Simulation summary

Crystal & Space group & Case & Functional & Remark & Result & measured \\
\hline
In4SSe3 & R3m, rhombohedral & -1% uniaxial strain along [11-20] & r²SCAN+D3(BJ)-ATM & - & strain energy per atom 0.571 meV per atom; tension-positive uniaxial stress -0.638 GPa & - \\
TiAgAu & I4mm & - & MACE-MPA-0 (machine-learned potential) & - & mean atomic volume 17 A^3/atom & - \\
AgCu2Te4V & P-42m, tetragonal & - & r2SCAN meta-GGA & - & crystallographic density D_x 5.931 g/cm^3; average nearest-neighbor distance 2.577 angstrom; a-axis length 5.938 angstrom; c lattice constant 6.324 angstrom; mean bond length at the Cu site for 4-fold coordination 2.549 angstrom; mean bond length at the Ag site for 4-fold coordination 2.740 angstrom & - \\
MgSe2Te2Zn3 & P3m1, trigonal & at 8 GPa & PET-OMat-S+D3(BJ) (machine-learned potential) & - & mean atomic volume 23 A^3/atom & - \\
HfNbPd4 & Pmmm & on the lattice of TaNbPd4 & DFT (PBEsol) & - & calculated energy gap 0.0 eV & - \\
Al4BaO9Sr2 & R-3m, rhombohedral & - & DFT (PBEsol) & doubtful & directionally averaged hole effective mass (harmonic mean) 1.264 m₀ & - \\
At2HLa & P6_3/mmc, hexagonal & - & rVV10 & - & bulk modulus 26 GPa & - \\
NbRh2 & Fd-3m & - & HSE12 & - & frequency of the lowest Γ-point optical mode (negative values denote imaginary frequencies) -145.2 cm⁻¹ & - \\
Ni2ScSi2 & I4/mmm, tetragonal & - & HISS & without LO-TO splitting & highest-frequency Γ mode without LO–TO splitting 461 cm⁻¹ & - \\
Mn2NbTi & P4/mmm, tetragonal & - & DFT (PBEsol) & - & elastic stiffness constant C12 119.6 GPa; elastic stiffness constant C13 120.7 GPa; elastic stiffness constant C33 403.7 GPa; elastic stiffness constant C44 60.25 GPa; largest single-site spin moment (m_max) 0.278 μ_B; Voigt-Reuss-Hill Poisson ratio ν_VRH 0.324 & - \\
ZnAlPTe & R3m & - & AFQMC & - & cohesive energy 3.288 eV/atom & - \\
AlInLi2S4 & I-4, tetragonal & - & r2SCAN meta-GGA & - & average high-frequency dielectric constant 4.326; long-wavelength refractive index n_∞ averaged over polarisation directions 2.080; linear birefringence (e-ray index minus o-ray index) 0.051 & - \\
InAlBP3 & Cm & - & DFT (PBEsol) & - & frequency of the lowest Γ-point optical mode (negative values denote imaginary frequencies) 87.57 cm⁻¹; average κ_L at 300 K 27.50 W/mK; Tr(κ_L)/3 at 300 K with zero isotopic mass variance 27.66 W/mK & - \\
alpha-As2Se3 & - & -2% uniaxial strain along [001] & HSE06+D3(BJ) & - & calculated energy gap 1.6 eV & unstrained As2Se3 (P21/c): band gap 1.85 eV \\
LiAlI4 & I-4 & - & PET-MAD-S 1.6 (machine-learned potential) & - & mean atomic volume 40 A^3/atom & - \\
ZnHgSe2 & Cm & +1% uniaxial strain along [001] & DFT (PBEsol) & without LO-TO splitting & highest-frequency Γ mode without LO–TO splitting 206 cm⁻¹ & - \\
LaSeO3Cl & P21/m & - & DFT (PBEsol) & - & bulk modulus 38 GPa & - \\
tetragonal AgGaS2 & - & -1.2% uniaxial strain along [110] & MACE-MPA-0 (machine-learned potential) & without LO-TO splitting & highest-frequency Γ mode without LO–TO splitting 326 cm⁻¹ & unstrained AgGaS2 (I-42d): highest zone-centre phonon 368 cm⁻¹ (a transverse E mode) \\
Ti3Zr & Cmmm & - & HSE06 hybrid DFT & - & electronic density of states near the Fermi level (within about 0.2 eV) 1.154 states/eV per atom; mean carrier speed at the Fermi energy 4.040 10⁵ m/s & - \\
LaAgZn2Al & Imm2 & - & r2SCAN meta-GGA & - & electronic density of states near the Fermi level (within about 0.2 eV) 0.603 states/eV per atom; direction-averaged Drude plasma frequency 4.725 eV; mean ρ_0 × λ over crystal directions 12.86 10⁻¹⁶ Ω m² & - \\
NbGe2 & Fddd & - & PET-OMAD-S (machine-learned potential) & - & mean atomic volume 16 A^3/atom & - \\
AuSiY & P-62m, hexagonal & - & PET-OMat-S (machine-learned potential) & - & elastic stiffness constant C44 54.51 GPa; Voigt-Reuss-Hill Poisson ratio ν_VRH 0.311; polycrystalline longitudinal sound velocity 4.178 km s⁻¹; polycrystalline shear wave velocity 2.187 km s⁻¹; θ_D^el 269.1 K & - \\
Br2ClFrMn & Cmcm, orthorhombic & - & MGGAC & not the ground state & m_e* 1.73 m₀ & - \\
AsGa2Sb & Cm, monoclinic & -1.5% uniaxial strain along [100] & DFT (PBEsol) & without LO-TO splitting & highest-frequency Γ mode without LO–TO splitting 259 cm⁻¹ & - \\
Fe2O5Sr3 & Immm, orthorhombic & - & vdW-DF-C09 & - & electronic density of states near the Fermi level (within about 0.2 eV) 0.553 states/eV per atom; spin polarisation in the vicinity of the Fermi level -57.81 %; largest single-site spin moment (m_max) 2.818 μ_B & ordered moment 2.76 μB (for Fe, at 1.4 K, by neutron diffraction, on a powder) \\
Br2I3InK4 & C2/m, monoclinic & +3% uniaxial strain along [010] & r²SCAN+D4 & - & average high-frequency dielectric constant 3.164; long-wavelength refractive index n_∞ averaged over polarisation directions 1.779 & - \\
As4BaH4Sr3 & Imm2, orthorhombic & - & rev-vdW-DF2 & - & m_e* 0.57 m₀ & - \\
AgInSeTe & P1, triclinic & - & DFT (PBEsol) & - & polycrystalline longitudinal sound velocity 3.611 km s⁻¹; polycrystalline shear wave velocity 1.800 km s⁻¹; θ_D^el 208.8 K & - \\
Bi2Se3 & R-3c, rhombohedral & - & HSE06 hybrid DFT & - & mean atomic volume 31 A^3/atom & Bi2Se3 (R-3m): volume 28.38 Å³/atom (diffraction) \\
Cu3Hg2Pd & P-3m1, trigonal & - & DFT (PBEsol) & without LO-TO splitting & highest-frequency Γ mode without LO–TO splitting 183 cm⁻¹ & - \\
AlCdSbSe & R3m, rhombohedral & -2% biaxial strain in the (0001) plane & r2SCAN meta-GGA & - & mean atomic volume 28 A^3/atom & - \\
CuRu2 & P-6m2, hexagonal & on the lattice of Ru2Rh & DFT (PBEsol) & - & calculated energy gap 0.0 eV & - \\